{"formula": "TiMoSi4", "sg": "F222", "case": "(110) surface, 8.1 Å thick layer", "xc": "DFT (LDA)", "DOS within ~0.2 eV of EF [states/eV per atom]": 0.503}
{"formula": "In3Al5P8", "sg": "Cm", "case": "neutral Al-on-P antisite (site 7 of 8), 32-atom cell", "xc": "DFT-PBEsol", "mean outward relaxation of the nearest neighbours around the defect [Å]": 0.148, "max. displacement of host atoms [Å]": 0.190}
{"formula": "Mg2GaAl3O8", "sg": "C2/m", "case": "Na substituting for Mg, 1 in 4", "xc": "DFT-PBE", "M_tot per cell [μB]": 0.997, "largest atomic spin magnetic moment [μB]": 0.187}
{"formula": "AgInTe2 (silver indium telluride)", "sg": "P-4m2", "xc": "DFT-PBE", "C44 [GPa]": 18.17, "νH": 0.347, "longitudinal sound velocity vl (polycrystalline) [km/s]": 3.127, "polycrystalline shear wave velocity [km/s]": 1.512, "Debye temperature from elastic constants [K]": 154.1, "experimental value": "AgInTe2 (I-42d): Debye temperature 155.9 K (extrapolated to 0 K); AgInTe2 (diamond-like, I-42d): longitudinal speed of sound 3.159 km/s (ceramic, ultrasonic resonance interference), transverse speed of sound 1.516 km/s (ceramic, ultrasonic resonance interference)"}